## ordered Ba2Zn0.5Cd0.5 (Cmmm)
DFT-PBEsol results
mean atomic volume: 42.1 Å³/atom

## RaSrSe2 (R-3m)
DFT-r2SCAN results
mean atomic volume: 35.3 Å³/atom

## ordered In0.5Ga0.25Al0.25As (R3m)
PBE0+SOC results
calculated lowest direct bandgap: 1.272 eV

## β-HgS (F-43m), +1.2% shear strain between [110] and [001]
DFT-PBEsol results
lowest q = 0 optical phonon frequency ν_opt (minus sign if imaginary): 170.6 1/cm
directionally averaged lattice thermal conductivity κL at 300 K: 1.639 W m-1 K-1
orientation-averaged phonon thermal conductivity at 300 K for isotopically pure material: 1.644 W m-1 K-1

## Z phase (CrNTa)
DFT-HSE06 results
lowest q = 0 optical phonon frequency ν_opt (minus sign if imaginary): 114.1 1/cm

## ordered Hg0.4Cd0.6S0.4Te0.6 (R3m)
Stillinger-Weber (force field) results
remark: without LO-TO splitting
highest phonon wavenumber at q = 0 (without LO–TO splitting): 339 1/cm

## Ba2H2S (I4/mmm)
DFT-PBEsol results
mean atomic volume: 21.8 Å³/atom

## MgHg3S2Te2 (R3m), -1% biaxial strain in the (0001) plane
PBEsol+D3(BJ) results
energy relative to the unstrained structure: 1.533 meV per atom
mean in-plane stress σ∥ (positive = tensile): -0.813 GPa

## BN (P-6m2), +0.5% uniaxial strain parallel to [0001]
DFT-HSE06 results
calculated bandgap energy: 5.67 eV
observed: unstrained BN (P-6m2): optical gap 6.04 eV (deep-UV cryogenic micro-photoluminescence of the exciton)

## CsLiMgO2 (C2/m)
DFT-r2SCAN results
unit cell dimension a: 10.94 Å
lattice parameter b: 3.478 Å
c-axis length: 8.840 Å
D_calc: 4.255 g/cm^3
average nearest-neighbour interatomic distance: 2.190 Å
conventional-cell β: 114.5 deg

## BaV2F6 (P-31m)
DFT-HSE06 results
remark: not the ground state
max. atomic spin moment ms: 2.457 μ_B

## Cd2PbSe3 (Imm2)
N12 results
remark: doubtful
directionally averaged hole effective mass (harmonic mean): 0.594 m₀

## CGe3Pb3Sn (P3m1)
SCAN results
remark: doubtful: it includes the strain energy of another functional's geometry
formation energy per atom: 0.61 eV per atom

## ordered In0.2Al0.8P (I-4)
PET-OMAD-S (machine-learned potential) results
mean atomic volume: 21.3 Å³/atom

## AlCo2Ni (P4/mmm), uniaxial ε_[110] = -3%, ε⊥ = 0
PET-OMat-S (machine-learned potential) results
energy relative to the unstrained structure: 9.817 meV per atom
axial stress under uniaxial loading (tensile positive): -9.999 GPa

## AsCdSbSn (I2_12_12_1)
PET-OMAD-S (machine-learned potential) results
bulk modulus B: 45 GPa